DFT results

We ran DFT (PBEsol) on ThGeO$_{4}$ (I4$_{1}$/amd) and found that its lowest ω$_{opt}$(Γ) (< 0 if imaginary) is 101.0 cm^-1, its average ε$_{∞}$ is 4.043, its direction-averaged n(0) is 2.011 and its extraordinary minus ordinary refractive index is 0.083. Measurements on it find a refractive index of 1.954 (at 589 nm, along c, polarizing microscope). When ordered Ta$_{0.5}$Nb$_{0.5}$Se$_{4}$ (P422) (-2.25% biaxial strain in the (001) plane) is calculated with DFT (PBE), the calculated band gap is 0.00 eV. When ordered Mg$_{0.4}$Zn$_{0.6}$O (Imm2) (+1% biaxial strain in the (001) plane) is calculated with DFT (r2SCAN), the maximum first-shell Mg–neighbour separation r$_{max}$ is 1.974 Å and the (001) out-of-plane strain is -1.550 %. When Na$_{2}$PtO$_{2}$ (Immm) (+2.4% biaxial strain in the (001) plane) is calculated with PET-OMAD-S (machine-learned potential) (remark: without LO-TO splitting), the highest optical phonon frequency at Γ is 545 cm^-1.